C8H7NS (P21): theory against experiment

Volume: expt.: 11.12 Å³/atom (150 K, diffraction) | calculated: r2SCAN+rVV10 10.49 Å³/atom